VMoO5 (P4/n), on the r2SCAN+U+rVV10 structure by PBE0 => calculated band gap 3.93 eV [measured: band gap = 1.6 eV (photoacoustic spectroscopy)]
pyrite-type MnTe2 (Pa-3) by PET-OMATPES (a learned potential that was trained on r2SCAN), at its own relaxed structure and not DFT's => average volume per atom 28.6 Å³ per atom [measured: volume = 27.89 Å³/atom (diffraction)]
filled skutterudite Fe4CeP12 by optB86b-vdW => orientation-averaged shear modulus G 136 GPa, E_iso 320 GPa, aggregate Poisson's ratio 0.174, C11 361 GPa, C12 65.4 GPa, C13 65.4 GPa
delta′-LiAl3 (Pm-3m) by HSE06+D3 => bulk modulus K 77 GPa